DFT results

We ran DFT (PBE) on NbTaLi2O6 in P4/m and found that its lattice constant a is 5.419 Å, its lattice constant c is 3.941 Å, its density is 5.506 g/cm³ and its mean distance to the nearest neighbour is 2.065 Å.

When ordered Al0.5In0.5N in P4/mmm is calculated with LAK, the volume is 10.9 Å³/atom.

When Co16Cr6Ge7 in Fm-3m is calculated with DFT (PBE), the formation energy is 0.04 eV/atom.

When a sheet of HfZrTiSe6 (+2.4% biaxial strain in its plane) is calculated with PET-OMAD-S (machine-learned potential), the energy relative to the unstrained cell is 8.812 meV/atom and the mean in-plane stress, positive in tension is 1.495 N/m.

We ran HSE06@PBE on B2NP in R3m and found that its calculated smallest direct gap is 2.285 eV.

When BiSbSeTe2 in P21/m (+1.6% biaxial strain in the (010) plane) is calculated with SevenNet-0+D3(BJ) (machine-learned potential) (remark: without LO-TO splitting), the highest zone-center phonon frequency is 167 cm-1.

We ran PBE+rVV10L on a sheet of BiTeI (+2% biaxial strain in its plane) and found that its energy relative to the unstrained cell is 4.680 meV/atom and its mean in-plane stress, positive in tension is 0.659 N/m.

We ran DFT (PBE) on Ni5PtFeMn in Pmmm and found that its density of states within about 0.2 eV of the Fermi level is 0.705 states/eV per atom, its spin polarisation near the Fermi level is -35.43 % and its largest spin moment on one atom is 3.288 μB.

We ran DFT (PBE) on fcc Ge (1.5 GPa) and found that its density of states within about 0.4 eV of the Fermi level is 0.436 states/eV per atom.

We ran r2SCAN meta-GGA on NiPdGe2 in Pmn2_1 and found that its calculated band gap is 0.00 eV.

We ran r2SCAN meta-GGA on NiSi2 in Fm-3m (uniaxial strain ε = +3% along [001]) and found that its density of states within about 0.2 eV of the Fermi level is 0.271 states/eV per atom, its mean Fermi velocity is 6.718 10⁵ m/s, its energy relative to the unstrained cell is 3.265 meV/atom and its uniaxial stress, positive in tension is 2.798 GPa.

We ran PET-MAD-S 1.6 (machine-learned potential) on ZnLu6GeC2 in P4/mmm and found that its bulk modulus is 104 GPa.

When AlGa2In2P5 in R3m (biaxial ε∥ = -2.4%, (0001) plane) is calculated with DFT (PBEsol) (remark: doubtful), the mean electron effective mass is 0.11 m_e.

As measured, Mo (Im-3m) has a volume of 15.59 Å³/atom (diffraction). When Mo in Im-3m is calculated with DFT-LDA, the volume is 15.1 Å³/atom.

When Ti2TaZrSi4 in Pmmm is calculated with r2SCAN meta-GGA, the density is 6.356 g/cm³, the mean distance to the nearest neighbour is 2.621 Å, the lattice constant a is 3.673 Å, the lattice constant b is 4.508 Å, the lattice constant c is 7.577 Å and the mean distance from the Ta site to its 12 nearest neighbours is 2.808 Å.

We ran DFT-LDA on Ni2Ti2GeSi3 in Pm and found that its formation energy is -0.44 eV/atom.